Calculated properties

Compound, Symmetry, Case, Functional, Result, experiment
wurtzite AlAs, P63mc, -, PBEsol, "crystallographic density D_x 3.691 g/cc; average nearest-neighbor distance 2.458 angstrom; cell length a 4.009 angstrom; lattice constant c 6.589 angstrom; ⟨d_NN⟩ (As site, 4-fold coordination) 2.460 angstrom", AlAs (F-43m): density = 3.7 g/cm³
intermetallic RuTaAl₂, "I4/mmm, #139", -, PBEsol, "crystallographic density D_x 9.267 g/cc; average nearest-neighbor distance 2.742 angstrom; cell length a 3.877 angstrom; lattice constant c 8.010 angstrom; ⟨d_NN⟩ (Ru site, 12-fold coordination) 2.772 angstrom", -
ordered Cs₀.₇₅K₀.₂₅I, "Pm3̄m, #221", -, PBEsol, crystallographic density D_x 3.676 g/cc; average nearest-neighbor distance 3.765 angstrom; cell length a 7.531 angstrom; mean bond length at the K site for 6-fold coordination 3.765 angstrom; mean bond length at the Cs site for 6-fold coordination 3.765 angstrom, -
ZrTi2C3, P-3m1, -, PBEsol, "crystallographic density D_x 5.689 g/cc; average nearest-neighbor distance 2.197 angstrom; cell length a 3.136 angstrom; lattice constant c 7.642 angstrom; ⟨d_NN⟩ (Ti site, 6-fold coordination) 2.180 angstrom", -
HgAl2Te4, I-4, -, PBEsol, "crystallographic density D_x 5.728 g/cc; average nearest-neighbor distance 2.663 angstrom; cell length a 6.129 angstrom; lattice constant c 11.80 angstrom; ⟨d_NN⟩ (Te site, 3-fold coordination) 2.700 angstrom", "density = 5.81 g/cm³ (defect chalcopyrite, structure assignment marked uncertain), a = 6.004, c = 12.11 Å (defect chalcopyrite, 298 K, structure assignment marked uncertain)"
Ga2PSb, R-3m, -, PBEsol, "crystallographic density D_x 6.162 g/cc; average nearest-neighbor distance 2.623 angstrom; cell length a 3.673 angstrom; lattice constant c 20.22 angstrom; ⟨d_NN⟩ (Ga site, 6-fold coordination) 2.720 angstrom", -
wurtzite HgS, "P6₃mc, #186", -, PBEsol, "crystallographic density D_x 7.564 g/cc; cell length a 4.167 angstrom; lattice constant c 6.795 angstrom; ⟨d_NN⟩ (Hg site, 4-fold coordination) 2.550 angstrom", HgS (phase not stated): density = 7.73 g/cm³
TaAs, I41md, -, PBEsol, "crystallographic density D_x 12.44 g/cc; average nearest-neighbor distance 2.597 angstrom; cell length a 3.432 angstrom; lattice constant c 11.60 angstrom; ⟨d_NN⟩ (Ta site, 6-fold coordination) 2.603 angstrom", "a = 3.435, c = 11.641 Å (body-centred tetragonal NbAs type, literature crystal structure determination)"
PtGeO₂, "R3̄m, #166", -, r2SCAN, "crystallographic density D_x 10.14 g/cc; average nearest-neighbor distance 2.042 angstrom; cell length a 3.017 angstrom; lattice constant c 18.68 angstrom; ⟨d_NN⟩ (Ge site, 6-fold coordination) 2.035 angstrom", -
LaRhSi₃ (lanthanum rhodium silicide), "I4mm, #107", -, PBEsol, "crystallographic density D_x 6.151 g/cc; average nearest-neighbor distance 2.519 angstrom; cell length a 4.239 angstrom; lattice constant c 9.795 angstrom; ⟨d_NN⟩ (Rh site, 5-fold coordination) 2.369 angstrom", "a = 4.269, c = 9.836 Å (BaNiSn3-type tetragonal, 300 K, powder X-ray diffraction)"
MgNiP (magnesium nickel phosphide), "F4̄3m, #216", -, PBEsol, "crystallographic density D_x 4.434 g/cc; average nearest-neighbor distance 2.402 angstrom; cell length a 5.548 angstrom; ⟨d_NN⟩ (P site, 4-fold coordination) 2.402 angstrom", -
HfVNb2N4, P-6m2, -, PBEsol, "crystallographic density D_x 9.616 g/cc; average nearest-neighbor distance 2.154 angstrom; cell length a 2.953 angstrom; lattice constant c 10.78 angstrom; ⟨d_NN⟩ (V site, 6-fold coordination) 2.111 angstrom", -
intermetallic LaRuGa, "P4/nmm, #129", -, PBEsol, "crystallographic density D_x 7.765 g/cc; average nearest-neighbor distance 2.686 angstrom; cell length a 4.441 angstrom; lattice constant c 6.715 angstrom; ⟨d_NN⟩ (Ga site, 4-fold coordination) 2.545 angstrom", -
ordered Al₀.₅In₀.₅N, "R3̄m, #166", -, PBEsol, "crystallographic density D_x 6.763 g/cc; average nearest-neighbor distance 2.155 angstrom; cell length a 3.075 angstrom; lattice constant c 30.55 angstrom; ⟨d_NN⟩ (Al site, 6-fold coordination) 2.103 angstrom", -
MgO, Fm-3m, -0.8% uniaxial strain along [001], PBEsol, crystallographic density D_x 3.603 g/cc; average nearest-neighbor distance 2.088 angstrom; minimum distance from O to its nearest neighbors 2.088 angstrom; d_max from O to its first coordination shell 2.109 angstrom; average lateral strain 0.191 %, "unstrained MgO (magnesia, Fm-3m): density = 3.58 g/cm³"
Na2Te, Fm-3m, +0.8% uniaxial strain along [110], PBEsol, crystallographic density D_x 3.025 g/cc; average nearest-neighbor distance 3.133 angstrom; minimum distance from Te to its nearest neighbors 3.133 angstrom; d_max from Te to its first coordination shell 3.147 angstrom; average lateral strain -0.200 %, unstrained Na2Te (Fm-3m): density = 2.9 g/cm³